Computed values

With HSE06, we obtain for monoclinic RaCo$_2$(PO$_4$)$_2$·H$_2$O (C2) a calculated band gap of 5.0 eV. With HSE06, we obtain for monoclinic SnSrSiO$_5$ (C2/c) a calculated band gap of 5.1 eV. Calculations on trigonal AlScTeO$_6$ (P$\bar{3}$1c) with GW (G0W0@r2SCAN) yield a calculated band gap of 6.3 eV. With r2SCAN, we obtain for Ti4CoGa (P4/mcc) a calculated band gap of 0.0 eV. Calculations on orthorhombic GaAsO$_3$ (Pcca) with r2SCAN yield a calculated band gap of 2.4 eV. Calculations on PdPt2Bi2 (R-3m) with HSE06 yield a calculated band gap of 0.0 eV. Calculations on monoclinic C$_5$H$_6$ClN$_3$ (P2$_1$/c) with HSE06 yield a calculated band gap of 4.2 eV. Calculations on orthorhombic YbLaS$_3$ (Cmcm) with r2SCAN yield a calculated band gap of 0.0 eV. Measurements on YbLaS3 (Pnma) find a band gap of 1.6 eV (diffuse reflectance). With r2SCAN, we obtain for Ta2Fe5GaB2 (P4/mbm) a calculated band gap of 0.0 eV. Calculations on orthorhombic MnNbAs$_2$ (Pnma) with HSE06 yield a calculated band gap of 0.0 eV. Calculations on triclinic Cu$_2$AgBaCl$_6$ (P$\bar{1}$) with r2SCAN+U+rVV10 yield a calculated band gap of 0.0 eV. With r2SCAN+rVV10, we obtain for monoclinic BeCsCl$_3$ (C2/m) a calculated band gap of 6.6 eV. Calculations on Ca5AgCl12 (C2/m) with r2SCAN+rVV10 yield a calculated band gap of 0.6 eV. Calculations on monoclinic C$_5$H$_6$LiN$_3$O$_3$ (P2$_1$/c) with r2SCAN+rVV10 yield a calculated band gap of 2.8 eV. Calculations on cubic PdGeTe (P2$_1$3) with HSE06 yield a calculated band gap of 0.0 eV. With HSE06, we obtain for Y7NBr12 (R-3) a calculated band gap of 0.0 eV. Calculations on orthorhombic KH$_2$SI (Pmma) with HSE06 yield a calculated band gap of 5.0 eV. Calculations on orthorhombic TiBa$_2$S$_4$ (Pnma) with HSE06 yield a calculated band gap of 3.0 eV. Calculations on orthorhombic SnPd$_3$Y$_4$ (Pmm2) with r2SCAN yield a calculated band gap of 0.0 eV. With HSE06, we obtain for Nb3S5 (P1) a calculated band gap of 0.0 eV. Calculations on monoclinic strontium thiocyanate (Sr(SCN)$_2$) (C2/c) with HSE06 yield a calculated band gap of 5.0 eV. Calculations on triclinic Re$_2$O$_4$Cl$_5$ (P$\bar{1}$) with HSE06 yield a calculated band gap of 2.3 eV. With HSE06, we obtain for rhombohedral BiLaO$_3$ (R3c) a calculated band gap of 4.4 eV. With r2SCAN+rVV10, we obtain for triclinic C$_{28}$H$_{46}$Pb (P$\bar{1}$) a calculated band gap of 3.0 eV.